Within optB88-vdW, rock-salt germanium selenide is found to have a volume of 23 Å3/atom. As measured, GeSe (Pnma) has a volume of 22.57 Å³/atom (diffraction).

GaSc₃N₄ (Imma, no. 74) was studied in PET-OMat-S (machine-learned potential), where its volume equals 11 Å3/atom.

ScYN2 (P4/mmm) was studied in RPBE, where its volume equals 13 Å3/atom.

Within DFT (PBE), YCrO3 (Pnma) (remark: not the ground state) is found to have a volume of 11 Å3/atom.

Within DFT (PBE), Ba₃HfNb₂O₉ (P4/mmm, no. 123) is found to have a volume of 14 Å3/atom.

ZrWSi₂ (Pmmm, no. 47) (at 3 GPa) was studied in DFT (r2SCAN), where its volume equals 16 Å3/atom.

Cs4Au6S5 (P31m) (+1% uniaxial strain along [0001]) was studied in DFT (PBEsol), where its volume equals 32 Å3/atom. Measurements on unstrained Cs4Au6S5 (P31m) find a volume of 32.04 Å³/atom (diffraction).

Ca₂TlTaO₆ (P4/mmm, no. 123) was studied in vdW-DF-cx, where its volume equals 14 Å3/atom.

La2YScO6 (Amm2) was studied in MACE-MPA-0 (machine-learned potential), where its volume equals 15 Å3/atom.

Within PET-OMat-S (machine-learned potential), ScV₂N₂I (P6̄m2, no. 187) is found to have a volume of 14 Å3/atom.

SnMgSeTe (R3m, no. 160) was studied in DFT (PBEsol), where its volume equals 26 Å3/atom.

InGaAlSb₃ (Imm2, no. 44) was studied in PET-OMat-S (machine-learned potential), where its volume equals 32 Å3/atom.

zirconium silicate (ZrSiO₄) (Cmmm, no. 65) was studied in rigid-ion Morse (force field) (remark: doubtful: it relaxed to a cell whose proportions differ from the given one's by over 8%), where its volume equals 11 Å3/atom. In experiments on ZrSiO4 (I41/amd), the volume is 10.91 Å³/atom (diffraction).

Within rigid-ion Morse (force field), Sc₂GeSiO₇ (Cm, no. 8) is found to have a volume of 12 Å3/atom.

wurtzite BP (P63mc) (-1% biaxial strain in the (0001) plane) was studied in PET-OMat-S (machine-learned potential), where its volume equals 12 Å3/atom. In the lab, unstrained BP (F-43m) shows a volume of 11.77 Å³/atom (diffraction).

rock-salt yttrium monoselenide was studied in DFT (PBE), where its volume equals 24 Å3/atom. When it is measured, the volume is 23.19 Å³/atom (diffraction).